| Crystal | Symmetry | System | experiment | Method | Result |
|---|---|---|---|---|---|
| Ni5Pd2Cu intermetallic | P4/mmm | (001) face | - | DFT (PBEsol) | surface energy 1.91 J/m2 |
| iron osmium aluminum boride FeOs4AlB2 | P-6m2 | - | - | r2SCAN meta-GGA | crystallographic density Dx 14.92 g/cm^3; decomposition energy ΔEd (compound minus competing phases) 165 meV atom⁻¹; energy of cohesion 6.74 eV/atom; density of states at the Fermi level 0.51 per eV per atom |
| Ni3Al4 | I4/mmm | - | - | r2SCAN meta-GGA | atomic volume 13.1 Å³ per atom |
| AgCu2AsO4 | P1 | - | - | r²SCAN+rVV10 | crystallographic density Dx 6.34 g/cm^3; decomposition energy ΔEd (compound minus competing phases) 46 meV atom⁻¹ |
| cesium bismuth selenide CsBiSe3 | P-1 | spin polarisation off | - | r2SCAN meta-GGA | crystallographic density Dx 5.27 g/cm^3; energy of cohesion 2.83 eV/atom |
| nickel iron oxide Ni3Fe2O6 | C2/m | - | - | r²SCAN+U | crystallographic density Dx 5.84 g/cm^3; decomposition energy ΔEd (compound minus competing phases) 72 meV atom⁻¹ |
| chromium molybdenum fluoride CrMoF7 | P-1 | - | - | r²SCAN+U+rVV10 | formation enthalpy -2.84 eV/atom |
| manganese iron iridium oxide MnFe2IrO6 | R-3 | - | - | r²SCAN+U | maximum local moment m_max 3.88 μB; magnetisation μ0M 0.44 T; energy of the lowest non-ferromagnetic order relative to the ferromagnetic state -168 meV per magnetic atom |
| zavaritskite (bismuth oxyfluoride) | - | - | volume 14.66 Å³/atom (diffraction) | r2SCAN meta-GGA | atomic volume 14.5 Å³ per atom |
| defect chalcopyrite CdGa2Se4 | I-4 | reaction: uptake_O2 | - | the RPA on a reaction (on r²SCAN's orbitals) | exothermicity of O2 uptake (RPA) 4.58 eV per molecule |
| PtAs2 | Pnnm | - | PtAs2 (Pa-3): volume 17.70 Å³/atom (diffraction); PtAs2 (Pa-3): formation enthalpy -176 kJ/mol (give or take 0.051, at 298 K, from decomposition pressures by torsion effusion) | a learned potential, on a structure that the potential relaxed and DFT didn't | equilibrium volume V0 from ML force field relaxation only (no DFT relaxation) 18.22 Å³ per atom; ΔEf with both energy and relaxation from an ML potential instead of DFT -0.546 eV/atom; MLIP energy above competing phases (MLIP-relaxed structure, no DFT relaxation) 43 meV atom⁻¹ |
| MgAu3Al5 intermetallic | Imm2 | - | - | DFT (PBEsol) | bulk modulus B0 103 GPa |
| tungsten molybdenum nitride WMo3N8 | P-6m2 | - | - | r2SCAN meta-GGA | modulus of rigidity (G) 223 GPa; E 554 GPa |
| nickel tungsten oxide Ni2WO6 | P312 | - | - | r²SCAN+U | total magnetic moment per atom 0.22 μB per atom |
| nickel(II) oxide | P6_3/mmc | - | NiO (Fm-3m): shear modulus 90.77 GPa (single crystal, 298 K), Young's modulus 220 GPa (298 K, fully dense) | r2SCAN meta-GGA | modulus of rigidity (G) 93 GPa; E 244 GPa |
| cobalt chromium telluride CoCr3Te6 | P-31m | double counting: fixed, kelvin: 600 | - | r²SCAN+DMFT at 600 K with a fixed double counting | spectral weight on magnetic ions normalised to the total at the poorer edge of the DMFT energy gap, assigned 0 if there is no gap or a broad band sets it 0.00 % |
| Y6S11 | P2/c | - | - | r²SCAN+rVV10 | formation enthalpy -2.06 eV/atom |
| Sr2TeO5 | Pnma | - | - | r2SCAN meta-GGA | total magnetic moment per atom 0.00 μB per atom |
| FeIr intermetallic | P4/nmm | - | - | r2SCAN meta-GGA | magnetic polarization (J = μ_0M) from r2SCAN 0.00 T |
| Sr2NiIrO6 | C2/m | - | - | r²SCAN+U | maximum local moment m_max 1.69 μB; magnetisation μ0M 0.00 T; energy of the lowest non-ferromagnetic order relative to the ferromagnetic state -12 meV per magnetic atom |
| ZrBe12 | I4/mmm | - | - | r2SCAN meta-GGA | formation enthalpy -0.17 eV/atom |
| Ag3GaSiO5 | C222_1 | - | - | r2SCAN meta-GGA | total magnetic moment per atom 0.00 μB per atom |
| PBr5 | P4/nmm | (001) surface | - | r²SCAN+rVV10 | surface energy 0.11 J/m2 |
| TiO2 | Pn-3m | - | - | r2SCAN meta-GGA | total magnetic moment per atom 0.00 μB per atom |